Relaxed structures from a DFT study of interstitial Cr in PbTiO3 (P4mm)

They can include metastable forms and reference structures, such as a clean host or a free molecule. Learned potentials proposed many of the starting structures, and made any amorphous part.

A periodic cell (CrO36Pb12Ti12, charge +3, atomic moments summing to 2.6 μB), relaxed in r2SCAN with forces of up to 0.11 eV/Å left:
61
Lattice="7.6846 -3.8423 4.4826 3.8423 7.6846 -4.4826 -3.8423 7.6846 4.4826" pbc="T T T"
Ti 5.874 5.716 -2.387
O 3.887 5.924 -2.446
Ti 1.911 5.774 -2.176
Cr 4.038 7.868 -2.192
O 5.299 9.075 -1.092
O 5.963 5.757 -0.612
O 1.923 9.809 -0.573
O 1.97 1.992 -0.446
O 1.846 5.727 -0.416
Pb 7.595 7.698 0.035
Pb 3.862 11.43 0.037
Pb 7.701 3.905 0.089
Pb 3.973 3.999 0.082
Pb 0.06 11.53 0.091
Pb 0.031 7.699 0.187
Pb 3.779 7.648 0.499
O 1.86 -0.079 1.4
O -0.079 1.876 1.455
O 5.817 0.048 1.685
O 3.88 1.926 1.721
O 5.781 3.887 1.728
O 7.697 5.77 1.719
O 1.927 11.542 1.705
Ti 2.028 2.016 1.758
O 7.746 1.988 1.765
O 1.899 3.857 1.801
O 0.006 5.775 1.778
O 5.766 7.686 1.787
O 0.032 9.631 1.803
O 3.859 9.621 1.788
O 3.857 5.734 1.857
O 1.904 7.711 1.91
O 9.781 3.894 2.016
Ti 9.549 5.876 2.144
Ti 5.813 1.973 2.154
Ti 5.798 9.626 2.241
Ti -1.83 9.687 2.234
Ti 1.901 5.747 2.26
Ti 5.805 5.76 2.263
Ti 1.936 9.655 2.262
O 5.697 -1.949 3.817
O 5.832 1.988 3.922
O -1.984 5.633 3.89
O 5.832 5.746 4.022
O 1.949 5.766 4.022
O 1.963 9.721 4.016
O 5.888 9.706 3.991
Pb 7.609 0.115 4.493
Pb 0.119 7.65 4.484
Pb 3.94 3.91 4.61
Pb 3.913 7.734 4.679
O 5.759 0.031 6.087
O 0.034 5.792 6.069
O 3.825 1.933 6.173
O 1.963 3.825 6.187
O 5.748 3.877 6.31
O 3.904 5.767 6.257
O 5.82 7.734 6.292
Ti 1.915 5.796 6.54
Ti 5.77 1.898 6.622
Pb 3.862 3.959 8.362

A periodic cell (CrO36Pb12Ti12, charge +3, atomic moments summing to 2.7 μB), relaxed in r2SCAN with forces of up to 0.27 eV/Å left:
61
Lattice="7.6846 -3.8423 4.4826 3.8423 7.6846 -4.4826 -3.8423 7.6846 4.4826" pbc="T T T"
Pb 3.947 7.67 -4.351
O 3.912 5.749 -2.787
Ti 5.8 5.777 -2.248
O 1.939 5.714 -0.687
O 2.01 9.597 -0.665
O 1.958 1.938 -0.501
O 5.769 5.878 -0.471
Pb 3.737 3.872 -0.199
Pb 7.893 3.833 -0.091
Pb -0.016 7.649 0.019
Pb 3.752 7.801 -0.011
Pb 0.042 3.875 0.071
Pb 0.146 11.457 0.167
Pb 3.813 11.467 0.154
O 5.883 3.817 1.276
O 7.775 1.764 1.536
O 7.772 5.828 1.528
O 0.016 1.862 1.626
O 9.592 3.81 1.633
O 2.012 0.013 1.732
O 5.666 -0.035 1.74
Ti 5.949 1.794 1.709
O 1.733 3.85 1.675
Ti 5.941 5.843 1.717
O -0.017 5.855 1.701
O 2.071 7.613 1.732
O 5.707 7.672 1.691
O 3.849 2.264 1.761
O 3.85 5.386 1.75
O 0.045 9.467 1.77
O 3.849 9.589 1.78
O 1.899 11.469 1.856
Ti 9.668 1.893 2.032
Ti 9.677 5.776 2.043
Ti 1.938 1.964 2.135
Ti -1.862 5.738 2.229
Ti 1.917 5.717 2.179
Ti 5.741 9.509 2.248
Ti -1.861 9.558 2.228
Ti 1.943 9.499 2.267
Cr 4.684 3.82 2.729
O 5.761 2.338 3.489
O 5.749 5.318 3.492
O 1.873 1.935 3.907
O 5.781 -1.868 3.988
O -1.833 5.687 3.994
O 1.867 5.729 3.95
O 1.933 9.401 4.044
O 5.798 9.466 3.996
Pb 3.963 0.176 4.456
Pb 4.033 7.446 4.451
Pb -0.016 7.522 4.528
Pb 3.639 3.81 5.038
O 5.815 0.05 6.131
O 5.858 7.572 6.128
O 3.833 1.867 6.251
O 5.685 3.819 6.257
O 0.003 5.7 6.276
O 3.834 5.771 6.255
O 1.919 3.81 6.398
Ti 1.901 5.798 6.723

A periodic cell (CrO36Pb12Ti12, charge +6), relaxed in HSE06 with forces of up to 0.20 eV/Å left:
61
Lattice="7.6846 -3.8423 4.4826 3.8423 7.6846 -4.4826 -3.8423 7.6846 4.4826" pbc="T T T"
O 3.828 5.827 -2.744
O 6.379 6.412 -1.151
O 2.08 2.092 -0.611
O 1.898 5.66 -0.59
O 1.915 9.548 -0.589
Pb 3.744 3.898 -0.025
Pb 11.301 3.91 0.01
Pb 3.873 7.7 0.047
Pb 7.61 3.822 0.135
Pb -0.08 3.896 0.12
Pb 0.015 7.667 0.113
Pb 7.721 7.762 0.544
O 2.119 0.098 1.401
Ti 1.742 13.332 1.497
O 3.881 5.809 1.621
O -0.014 9.623 1.646
O 3.822 9.555 1.615
O -0.053 1.858 1.685
O 2.019 3.822 1.679
O 9.482 3.792 1.699
O 7.604 5.775 1.695
O 1.848 7.667 1.693
O 5.804 7.692 1.682
O 1.989 11.571 1.694
O 7.556 1.797 1.825
O -0.03 5.711 1.844
O 5.627 3.793 1.868
Ti 1.935 9.613 2.044
O 3.778 1.583 2.112
Ti 1.81 2.028 2.115
Ti 1.995 5.77 2.122
O 5.42 -0.059 2.203
Ti 9.501 1.89 2.17
Ti 5.683 5.704 2.23
Ti 9.569 5.675 2.175
Ti -1.9 5.826 2.225
Ti 5.659 9.625 2.16
Cr 3.54 -0.286 2.374
Ti 5.743 1.961 2.389
O 2.025 5.802 3.834
Pb 0.104 7.79 3.807
O 1.854 9.55 3.772
O 5.692 -2.147 3.922
O 1.762 1.959 3.85
O 5.607 9.646 3.889
O -1.971 5.742 4.027
O 5.679 5.812 3.96
O 5.791 1.986 4.123
Pb 0.1 3.73 4.426
Pb 7.491 7.523 4.445
Pb 3.842 3.828 4.62
Pb 3.82 7.727 4.554
O 0.085 6.007 5.885
O 1.838 3.837 6.145
O 5.764 7.721 6.101
O 5.697 -0.018 6.239
O 3.822 1.94 6.235
O 3.807 5.83 6.301
O 5.771 3.854 6.375
Ti 5.757 5.848 6.639
Ti 2.005 5.667 6.676

A periodic cell (CrO36Pb12Ti12, charge +6), relaxed in HSE06 with forces of up to 0.14 eV/Å left:
61
Lattice="7.6846 -3.8423 4.4826 3.8423 7.6846 -4.4826 -3.8423 7.6846 4.4826" pbc="T T T"
O 3.849 5.827 -2.811
O 6.593 6.64 -0.993
O 2.081 2.09 -0.656
O 1.935 5.659 -0.609
O 1.976 9.505 -0.552
Pb 3.741 3.883 -0.04
Pb 11.288 3.926 -0.03
Pb -0.075 3.865 0.101
Pb 0.056 7.665 0.082
Pb 3.888 7.695 0.073
Pb 7.599 3.818 0.171
Pb 7.694 7.733 0.731
Ti 1.76 13.35 1.328
O 2.098 0.067 1.358
O 2 3.808 1.642
O 3.883 5.79 1.636
O -0.01 9.626 1.612
O 3.829 9.554 1.616
O -0.052 1.84 1.657
O 9.482 3.797 1.711
O 1.856 7.666 1.69
O 2.001 11.593 1.651
O -0.019 5.717 1.811
O 7.594 5.757 1.827
O 5.769 7.69 1.822
O 7.553 1.81 1.853
O 5.617 3.781 1.94
Ti 1.943 9.648 2.01
O 3.788 1.605 2.053
Ti 1.811 2.003 2.084
Ti 1.999 5.757 2.104
O 5.436 -0.059 2.162
Ti 9.522 1.895 2.15
Ti 9.598 5.656 2.21
Ti 5.63 9.642 2.214
Cr 3.578 -0.245 2.309
Ti 5.654 5.668 2.31
Ti 5.744 1.957 2.439
Pb 0.095 7.824 3.748
O 1.856 9.578 3.74
O 1.765 1.95 3.815
O 2.023 5.763 3.818
O 5.656 -2.16 3.903
O 5.538 9.705 3.943
O -1.973 5.726 3.966
O 5.623 5.778 4.042
O 5.774 1.962 4.183
Pb 0.112 3.727 4.382
Pb 7.469 7.517 4.45
Pb 3.789 3.809 4.6
Pb 3.77 7.731 4.582
O 0.052 5.984 5.849
O 1.818 3.827 6.135
O 5.755 7.722 6.08
O 5.752 -0.043 6.285
O 3.804 1.974 6.306
O 3.784 5.807 6.303
O 5.791 3.852 6.365
Ti 5.806 2 6.619
Ti 5.729 5.841 6.59
Ti 1.966 5.653 6.661

A periodic cell (CrO36Pb12Ti12, charge +5, net moment 1 μB), relaxed in HSE06 with forces of up to 0.16 eV/Å left:
61
Lattice="7.6846 -3.8423 4.4826 3.8423 7.6846 -4.4826 -3.8423 7.6846 4.4826" pbc="T T T"
O 3.829 5.814 -2.765
O 6.311 6.357 -1.174
O 2.052 2.083 -0.622
O 1.896 5.664 -0.596
O 1.933 9.545 -0.581
Pb 3.745 3.876 0.007
Pb 11.324 3.905 0.026
Pb 3.892 7.695 0.041
Pb -0.088 3.913 0.113
Pb 7.616 3.85 0.121
Pb -0.001 7.656 0.121
Pb 7.703 7.739 0.545
O 2.1 0.102 1.405
O 3.877 5.802 1.621
O -0.018 9.621 1.641
O 3.825 9.555 1.631
Ti 1.785 13.361 1.621
O -0.059 1.873 1.666
O 1.992 3.823 1.658
O 9.49 3.802 1.7
O 7.608 5.78 1.718
O 1.851 7.668 1.692
O 5.798 7.687 1.715
O 1.969 11.563 1.678
O 7.574 1.816 1.799
O 5.648 3.808 1.836
O -0.03 5.719 1.833
O 3.792 1.641 2.03
O 5.47 -0.044 2.126
Ti 1.806 2.011 2.099
Ti 1.982 5.771 2.12
Ti 1.929 9.609 2.055
Ti 9.521 1.895 2.159
Ti 5.68 5.703 2.245
Ti 9.575 5.68 2.185
Ti 5.661 9.625 2.176
Ti -1.914 5.805 2.253
Cr 3.604 -0.21 2.383
Ti 5.754 1.97 2.36
O 1.761 1.935 3.832
O 2.026 5.791 3.833
O 1.851 9.545 3.784
O 5.676 -2.144 3.899
Pb 0.059 7.759 3.867
O 5.607 9.661 3.902
O -1.943 5.764 4.032
O 5.666 5.79 3.973
O 5.81 2.004 4.09
Pb 0.08 3.74 4.451
Pb 7.527 7.554 4.494
Pb 3.847 3.812 4.618
Pb 3.812 7.727 4.578
O 0.082 5.985 5.899
O 1.849 3.827 6.134
O 5.757 7.713 6.098
O 5.687 -0.016 6.251
O 3.819 1.923 6.253
O 3.8 5.807 6.271
O 5.773 3.846 6.367
Ti 5.747 5.831 6.625
Ti 1.98 5.666 6.655

A periodic cell (CrO36Pb12Ti12, charge +4, net moment 2 μB), relaxed in HSE06 with forces of up to 0.13 eV/Å left:
61
Lattice="7.6846 -3.8423 4.4826 3.8423 7.6846 -4.4826 -3.8423 7.6846 4.4826" pbc="T T T"
Ti 5.898 5.697 -2.405
O 3.905 6.033 -2.419
O 2.2 7.748 -2.44
Ti 1.917 5.782 -2.16
Cr 4.092 7.907 -2.102
O 5.244 9.015 -1.159
O 5.973 5.747 -0.664
O 1.923 9.819 -0.608
O 1.983 2.005 -0.445
O 1.846 5.725 -0.439
Pb 7.687 3.895 0.102
Pb 4.005 4.038 0.064
Pb 7.606 7.695 0.074
Pb 3.866 11.436 0.068
Pb 0.044 11.501 0.098
Pb 0.014 7.696 0.228
Pb 3.75 7.637 0.572
O 1.764 -0.073 1.35
O -0.074 1.777 1.413
O 5.83 0.055 1.664
O 3.854 1.901 1.723
Ti 2.051 2.029 1.673
O 5.769 3.886 1.707
O 7.702 5.753 1.733
O 1.907 11.549 1.714
O 7.76 2.015 1.777
O 1.875 3.824 1.812
O 3.845 5.737 1.833
O 0 5.775 1.778
O 5.746 7.679 1.779
O 0.024 9.626 1.805
O 3.848 9.616 1.78
O 1.912 7.704 1.91
Ti 9.531 5.884 2.149
Ti 5.815 1.974 2.15
Ti 5.797 9.628 2.242
Ti 1.886 5.724 2.261
Ti 5.802 5.752 2.263
Ti -1.83 9.693 2.261
Ti 1.924 9.656 2.267
O 5.689 -1.925 3.794
O 5.83 1.969 3.88
O -1.974 5.623 3.883
O 5.844 5.743 3.986
O 1.925 5.751 3.986
O 1.953 9.741 3.985
O 5.886 9.705 3.956
Pb 7.588 0.143 4.493
Pb 0.158 7.639 4.481
Pb 3.946 3.913 4.659
Pb 3.936 7.737 4.706
O 5.784 0.02 6.091
O 0.031 5.824 6.067
O 3.825 1.921 6.183
O 1.962 3.831 6.196
O 5.746 3.879 6.332
O 3.914 5.784 6.273
O 5.851 7.745 6.306
Ti 1.923 5.807 6.558
Ti 5.769 1.898 6.655
Pb 3.842 3.942 8.398

A periodic cell (CrO36Pb12Ti12, charge +3, net moment 3 μB), relaxed in HSE06 with forces of up to 0.15 eV/Å left:
61
Lattice="7.6846 -3.8423 4.4826 3.8423 7.6846 -4.4826 -3.8423 7.6846 4.4826" pbc="T T T"
O 3.842 5.794 -2.617
Cr 3.848 7.687 -2.491
Ti 5.851 5.672 -2.284
O 1.896 1.904 -0.622
O 5.886 5.635 -0.568
O 1.815 5.656 -0.54
O 1.814 9.709 -0.537
Pb 0.016 3.798 0.136
Pb 3.872 3.846 0.119
Pb 7.694 3.827 0.12
Pb 0.008 7.678 0.12
Pb 7.686 7.675 0.101
Pb 3.835 11.521 0.081
Pb -0.017 11.576 0.098
Pb 3.832 7.646 0.305
O 3.844 5.786 1.636
O 1.969 7.681 1.624
O 5.727 7.664 1.608
O 3.839 9.577 1.582
O 5.769 0.024 1.67
O 3.849 1.91 1.72
O 7.68 1.924 1.71
O 5.748 3.833 1.727
O 0.01 5.782 1.729
O 7.68 5.76 1.714
O 0.002 9.583 1.703
O 1.927 11.524 1.68
O 1.928 3.847 1.754
O 1.9 0.004 1.879
O 0.007 1.893 1.885
O 9.638 3.844 1.872
Ti 1.896 9.617 2.112
Ti 5.744 9.581 2.06
Ti 9.513 1.838 2.228
Ti 5.771 1.923 2.192
Ti 5.778 5.726 2.153
Ti 1.902 5.758 2.16
Ti 9.514 5.844 2.231
Ti 2.02 2.004 2.25
O 5.786 -1.933 3.832
O 1.953 9.604 3.833
O 5.78 9.63 3.79
O 5.779 1.901 3.915
O -1.952 5.792 3.864
O 1.949 5.803 3.885
O 5.766 5.778 3.875
O 2.038 2.01 3.972
Pb 3.874 3.88 4.521
Pb -0.038 7.721 4.585
Pb 3.807 7.706 4.572
O 0.002 5.771 6.145
O 5.766 -0.004 6.196
O 3.844 1.949 6.235
O 5.693 3.845 6.243
O 1.982 3.853 6.233
O 3.843 5.726 6.232
O 5.764 7.692 6.173
Ti 5.807 1.898 6.621
Ti 1.89 5.836 6.585
Ti 5.807 5.802 6.618
Pb 3.783 3.852 8.025

A periodic cell (CrO36Pb12Ti12, charge +2, net moment 4 μB), relaxed in HSE06 with forces of up to 0.13 eV/Å left:
61
Lattice="7.6846 -3.8423 4.4826 3.8423 7.6846 -4.4826 -3.8423 7.6846 4.4826" pbc="T T T"
O 3.843 5.747 -2.638
Cr 3.844 7.68 -2.593
Ti 5.827 5.692 -2.27
O 1.879 1.901 -0.675
O 5.854 5.661 -0.552
O 1.838 5.664 -0.549
O 1.842 9.684 -0.537
Pb 0.021 3.802 0.14
Pb 7.697 3.837 0.14
Pb 0.02 7.679 0.134
Pb 7.681 7.67 0.12
Pb 3.833 11.514 0.111
Pb 0.003 11.589 0.106
Pb 3.863 3.852 0.16
Pb 3.824 7.647 0.325
O 5.761 0.023 1.649
O 3.843 1.921 1.728
O 7.681 1.909 1.696
O 5.767 3.834 1.736
O 0.01 5.753 1.714
O 3.842 5.757 1.739
O 7.687 5.755 1.712
O 1.922 7.681 1.723
O 5.766 7.665 1.69
O 0.008 9.612 1.694
O 3.833 9.602 1.678
O 1.929 11.532 1.692
O 1.935 0.003 1.843
O 1.921 3.839 1.759
O 0.003 1.927 1.853
O 9.594 3.84 1.853
Ti 5.75 9.59 2.074
Ti 5.772 1.921 2.18
Ti 9.534 1.855 2.219
Ti 5.782 5.738 2.188
Ti 1.901 5.758 2.199
Ti 9.538 5.823 2.232
Ti 1.9 9.623 2.156
Ti 1.989 1.984 2.253
O 5.812 -1.955 3.789
O -1.97 5.807 3.826
O 5.83 9.67 3.799
O 5.798 1.884 3.902
O 1.904 5.786 3.923
O 5.806 5.771 3.909
O 1.918 9.638 3.876
O 1.987 1.967 3.974
Pb 3.866 3.859 4.514
Pb -0.049 7.721 4.603
Pb 3.814 7.708 4.576
O 3.845 5.743 6.147
O -0.01 5.768 6.147
O 5.753 7.7 6.143
O 5.752 -0.013 6.181
O 3.852 1.947 6.159
O 5.731 3.845 6.174
O 1.958 3.854 6.156
Ti 1.89 5.818 6.543
Ti 5.802 1.895 6.584
Ti 5.809 5.807 6.561
Pb 3.823 3.883 8.084

A periodic cell (CrO36Pb12Ti12, charge +1, net moment 3 μB), relaxed in HSE06:
61
Lattice="7.6846 -3.8423 4.4826 3.8423 7.6846 -4.4826 -3.8423 7.6846 4.4826" pbc="T T T"
O 3.841 5.731 -2.631
Cr 3.843 7.679 -2.571
Ti 5.806 5.712 -2.27
O 1.865 1.894 -0.675
O 1.838 5.673 -0.536
O 5.855 5.671 -0.539
O 1.845 9.681 -0.524
Pb 0.027 3.822 0.14
Pb 7.682 3.846 0.144
Pb 0.025 7.677 0.133
Pb 7.682 7.665 0.121
Pb 3.827 11.511 0.114
Pb 0.011 11.57 0.114
Pb 3.858 3.857 0.164
Pb 3.824 7.647 0.331
O 5.754 0.015 1.645
O 3.851 1.93 1.718
O 7.673 1.903 1.686
O 5.771 3.841 1.734
O 0.009 5.756 1.715
O 3.848 5.763 1.74
O 7.686 5.769 1.707
O 1.922 7.682 1.72
O 5.765 7.672 1.691
O 0.004 9.608 1.696
O 3.836 9.597 1.683
O 1.933 11.523 1.689
O 1.95 0.003 1.847
O 1.93 3.849 1.751
O 0.006 1.942 1.858
O 9.578 3.844 1.86
Ti 5.754 9.592 2.07
Ti 5.774 1.92 2.169
Ti 9.553 1.875 2.216
Ti 1.972 1.964 2.25
Ti 5.795 5.741 2.18
Ti 1.903 5.751 2.192
Ti 9.56 5.806 2.23
Ti 1.899 9.63 2.151
O 5.812 -1.962 3.789
O -1.98 5.809 3.828
O 5.835 9.675 3.801
O 5.798 1.887 3.901
O 1.904 5.776 3.921
O 5.812 5.768 3.91
O 1.918 9.64 3.879
O 1.989 1.966 3.982
Pb 3.863 3.848 4.507
Pb -0.038 7.722 4.608
Pb 3.819 7.711 4.59
O 3.839 5.732 6.142
O -0.007 5.759 6.141
O 5.746 7.689 6.14
O 5.751 -0.003 6.176
O 3.851 1.951 6.157
O 1.957 3.847 6.153
O 5.727 3.843 6.168
Ti 1.881 5.809 6.535
Ti 5.797 1.889 6.579
Ti 5.8 5.809 6.553
Pb 3.828 3.886 8.08

A periodic cell (CrO36Pb12Ti12, net moment 2 μB), relaxed in HSE06 with forces of up to 0.18 eV/Å left:
61
Lattice="7.6846 -3.8423 4.4826 3.8423 7.6846 -4.4826 -3.8423 7.6846 4.4826" pbc="T T T"
O 3.844 5.713 -2.581
Cr 3.836 7.672 -2.582
Ti 5.8 5.72 -2.237
O 1.874 1.899 -0.686
O 1.843 5.649 -0.513
O 5.848 5.668 -0.503
O 1.842 9.686 -0.501
Pb 0.022 7.686 0.119
Pb 7.698 7.667 0.109
Pb 3.824 11.531 0.106
Pb 0.009 11.563 0.14
Pb 0.024 3.814 0.158
Pb 3.849 3.845 0.178
Pb 7.691 3.843 0.168
Pb 3.832 7.67 0.317
O 5.747 0.011 1.629
O 3.848 1.93 1.73
O 7.681 1.893 1.681
O 5.783 3.837 1.735
O 0.002 5.74 1.694
O 7.695 5.768 1.705
O 1.901 7.688 1.735
O 5.775 7.686 1.701
O -0.001 9.627 1.691
O 3.84 9.606 1.713
O 1.936 11.532 1.705
O 1.924 3.839 1.758
O 3.846 5.757 1.756
O 1.953 -0.001 1.885
O 0 1.945 1.897
O 9.562 3.838 1.914
Ti 5.776 9.621 2.06
Ti 5.78 1.909 2.156
Ti 9.566 1.87 2.237
Ti 1.897 5.76 2.178
Ti 5.796 5.756 2.165
Ti 1.901 9.635 2.157
Ti 1.957 1.95 2.266
Ti 9.568 5.798 2.251
O 5.818 -1.969 3.773
O -1.985 5.825 3.802
O 5.851 9.686 3.797
O 5.822 1.858 3.883
O 1.866 5.796 3.903
O 5.837 5.791 3.89
O 1.897 9.654 3.886
O 1.959 1.943 3.994
Pb 3.858 3.855 4.536
Pb -0.037 7.709 4.628
Pb 3.834 7.709 4.568
O 3.864 1.899 6.05
O 1.891 3.859 6.038
O 3.839 5.8 6.032
O 5.793 3.843 6.067
O -0.011 5.769 6.149
O 5.751 7.686 6.136
O 5.755 -0.009 6.175
Ti 1.903 5.786 6.52
Ti 5.777 5.788 6.542
Ti 5.78 1.906 6.551
Pb 3.829 3.86 8.24

A periodic cell (CrO36Pb12Ti12, charge +6), relaxed in DD-RSH-CAM with forces of up to 0.20 eV/Å left:
61
Lattice="7.6846 -3.8423 4.4826 3.8423 7.6846 -4.4826 -3.8423 7.6846 4.4826" pbc="T T T"
O 3.832 5.773 -2.934
Ti 1.96 9.454 -2.261
O 2.086 2.032 -0.72
O 1.999 5.655 -0.66
O 6.898 7.064 -0.739
O 2.02 9.432 -0.547
Pb 3.703 3.845 -0.01
Pb 11.303 3.936 -0.037
Pb 0.108 7.678 0.044
Pb 3.933 7.673 0.094
Pb 7.587 3.812 0.202
Pb 7.662 7.682 1.003
Ti 1.807 13.399 1.239
O 1.983 0.001 1.541
O 1.937 11.577 1.534
O 1.961 3.796 1.595
O -0.024 9.585 1.573
O 3.826 9.552 1.604
O -0.055 1.867 1.651
O 9.505 3.802 1.7
O -0.03 5.701 1.745
O 3.867 5.762 1.694
O 1.84 7.644 1.671
O 3.824 1.683 1.897
O 7.574 1.863 1.851
O 7.588 5.736 1.909
O 5.737 7.677 1.899
Ti 1.938 9.677 1.936
O 5.561 -0.037 2.033
O 5.647 3.781 2.02
Ti 9.564 1.887 2.112
Ti 1.819 1.962 2.078
Ti 1.983 5.741 2.091
Ti 5.58 9.668 2.243
Cr 3.689 -0.127 2.279
Ti 5.755 1.939 2.441
Ti 5.61 5.629 2.393
Pb 0.124 7.923 3.721
O 1.828 9.604 3.659
O 1.765 2.005 3.789
O 1.955 5.724 3.796
O 5.673 -2.13 3.907
O -1.928 5.771 3.908
O 5.487 9.748 3.956
O 5.573 5.746 4.109
O 5.689 1.851 4.187
Pb 0.138 3.761 4.382
Pb 7.468 7.555 4.531
Pb 7.619 -0.012 4.554
Pb 3.74 3.781 4.596
Pb 3.712 7.722 4.642
O -0.019 5.909 6.02
O 5.727 7.699 6.08
O 1.825 3.817 6.161
O 5.726 -0.074 6.26
O 3.773 1.918 6.277
O 5.777 3.825 6.301
O 3.764 5.765 6.287
Ti 5.851 2.025 6.546
Ti 5.684 5.81 6.527
Ti 1.915 5.665 6.676

A periodic cell (CrO36Pb12Ti12, charge +6, net moment 2 μB), relaxed in DD-RSH-CAM with forces of up to 0.11 eV/Å left:
61
Lattice="7.6846 -3.8423 4.4826 3.8423 7.6846 -4.4826 -3.8423 7.6846 4.4826" pbc="T T T"
O 3.812 5.762 -2.935
Ti 1.947 9.457 -2.247
O 6.855 7.106 -0.756
O 2.088 2.023 -0.721
O 1.996 5.651 -0.657
O 2.009 9.441 -0.534
Pb 3.706 3.853 -0.013
Pb 11.306 3.942 -0.031
Pb 0.109 7.672 0.048
Pb 3.954 7.676 0.088
Pb 7.597 3.815 0.199
Pb 7.667 7.671 0.965
Ti 1.784 13.406 1.246
O 1.938 -0.016 1.573
O 1.97 3.791 1.59
O -0.02 9.578 1.582
O 3.831 9.55 1.604
O 1.945 11.586 1.551
O -0.067 1.876 1.653
O 9.508 3.803 1.706
O 3.871 5.761 1.688
O 1.831 7.641 1.687
O -0.032 5.689 1.758
O 3.816 1.657 1.873
O 7.574 1.868 1.851
O 7.591 5.735 1.907
O 5.744 7.676 1.897
Ti 1.95 9.684 1.94
O 5.639 3.778 2.015
O 5.602 -0.048 2.083
Ti 9.563 1.886 2.114
Ti 1.795 1.962 2.074
Ti 1.987 5.738 2.096
Cr 3.708 -0.123 2.227
Ti 5.589 9.662 2.244
Ti 5.77 1.942 2.439
Ti 5.617 5.633 2.388
Pb 0.12 7.946 3.687
O 1.841 9.604 3.663
O 1.757 2.018 3.784
O 1.969 5.712 3.799
O 5.666 -2.138 3.915
O -1.945 5.768 3.916
O 5.492 9.742 3.956
O 5.578 5.746 4.104
O 5.693 1.857 4.182
Pb 0.142 3.769 4.379
Pb 7.467 7.55 4.529
Pb 7.612 -0.004 4.557
Pb 3.748 3.78 4.591
Pb 3.711 7.726 4.636
O -0.015 5.933 6
O 5.714 7.696 6.081
O 1.823 3.819 6.163
O 5.719 -0.072 6.262
O 3.776 1.911 6.269
O 5.783 3.821 6.306
O 3.773 5.748 6.29
Ti 5.687 5.812 6.526
Ti 5.845 2.021 6.559
Ti 1.939 5.66 6.685

A periodic cell (CrO36Pb12Ti12, charge +5, net moment 1 μB), relaxed in DD-RSH-CAM with forces of up to 0.14 eV/Å left:
61
Lattice="7.6846 -3.8423 4.4826 3.8423 7.6846 -4.4826 -3.8423 7.6846 4.4826" pbc="T T T"
O 3.85 5.822 -2.772
O 6.381 6.424 -1.175
O 2.041 2.088 -0.659
O 1.909 5.66 -0.614
O 1.951 9.529 -0.575
Pb 3.731 3.859 0.022
Pb 11.333 3.922 0.034
Pb 7.62 3.84 0.142
Pb -0.101 3.909 0.12
Pb 0.004 7.654 0.14
Pb 3.882 7.695 0.065
Pb 7.653 7.683 0.669
O 2.082 0.113 1.374
O 1.975 3.819 1.64
O 3.87 5.784 1.643
O -0.021 9.622 1.631
O 3.829 9.562 1.628
Ti 1.816 13.39 1.622
O -0.064 1.875 1.667
O 9.504 3.811 1.701
O 1.855 7.664 1.685
O 5.768 7.679 1.749
O 1.97 11.58 1.667
O 7.59 1.844 1.802
O -0.044 5.717 1.828
O 7.602 5.765 1.761
O 5.662 3.812 1.87
O 3.811 1.677 1.983
Ti 1.928 9.617 2.038
O 5.504 -0.029 2.088
Ti 1.811 1.997 2.076
Ti 1.977 5.764 2.106
Ti 9.532 1.9 2.155
Ti 9.594 5.668 2.202
Ti 5.644 9.64 2.195
Cr 3.632 -0.182 2.339
Ti 5.654 5.674 2.281
Ti -1.916 5.809 2.257
Ti 5.76 1.964 2.357
O 1.852 9.554 3.747
O 1.786 1.905 3.798
O 2.015 5.771 3.804
O 5.657 -2.119 3.87
Pb 0.055 7.763 3.865
O 5.587 9.676 3.906
O -1.945 5.756 4.023
O 5.646 5.775 3.996
O 5.79 1.976 4.076
Pb 0.097 3.756 4.461
Pb 7.536 7.569 4.534
Pb 3.838 3.791 4.628
Pb 3.799 7.734 4.6
O 0.095 5.966 5.87
O 1.853 3.818 6.141
O 5.757 7.72 6.098
O 5.692 -0.028 6.259
O 3.806 1.914 6.269
O 3.797 5.799 6.258
O 5.764 3.835 6.366
Ti 1.97 5.671 6.636
Ti 5.734 5.83 6.6

A periodic cell (CrO36Pb12Ti12, charge +4, net moment 2 μB), relaxed in DD-RSH-CAM with forces of up to 0.31 eV/Å left:
61
Lattice="7.6846 -3.8423 4.4826 3.8423 7.6846 -4.4826 -3.8423 7.6846 4.4826" pbc="T T T"
Ti 5.894 5.695 -2.407
O 3.904 6.032 -2.401
O 2.199 7.75 -2.422
Ti 1.92 5.788 -2.15
Cr 4.089 7.907 -2.078
O 5.257 9.032 -1.184
O 5.979 5.742 -0.678
O 1.916 9.833 -0.624
O 1.973 1.995 -0.449
O 1.835 5.724 -0.444
Pb 7.677 3.89 0.104
Pb 4.006 4.035 0.082
Pb 7.608 7.697 0.084
Pb 3.865 11.431 0.078
Pb 0.046 11.488 0.103
Pb 0.008 7.698 0.24
Pb 3.754 7.644 0.584
O 1.755 -0.075 1.364
O -0.075 1.768 1.423
O 5.827 0.052 1.661
O 3.86 1.901 1.708
Ti 2.052 2.032 1.66
O 5.775 3.888 1.704
O 7.701 5.759 1.725
O 1.909 11.545 1.71
O 7.763 2.01 1.775
O 1.88 3.834 1.791
O 3.847 5.742 1.833
O -0.001 5.777 1.773
O 5.749 7.68 1.778
O 0.024 9.629 1.815
O 3.849 9.613 1.784
O 1.911 7.708 1.901
Ti 5.817 1.972 2.137
Ti 9.532 5.884 2.145
Ti 5.801 9.63 2.244
Ti 1.882 5.724 2.254
Ti 5.806 5.753 2.259
Ti -1.831 9.692 2.269
Ti 1.925 9.659 2.27
O 5.696 -1.921 3.776
O 5.83 1.962 3.853
O -1.969 5.624 3.872
O 5.883 9.698 3.945
O 1.917 5.749 3.965
O 5.844 5.743 3.967
O 1.96 9.742 3.973
Pb 7.579 0.15 4.503
Pb 0.163 7.631 4.496
Pb 3.949 3.913 4.684
Pb 3.938 7.739 4.73
O 5.784 0.023 6.095
O 0.031 5.821 6.069
O 3.829 1.921 6.194
O 1.963 3.831 6.201
O 5.749 3.879 6.33
O 3.917 5.784 6.271
O 5.847 7.742 6.322
Ti 1.921 5.802 6.553
Ti 5.768 1.896 6.655
Pb 3.835 3.943 8.407
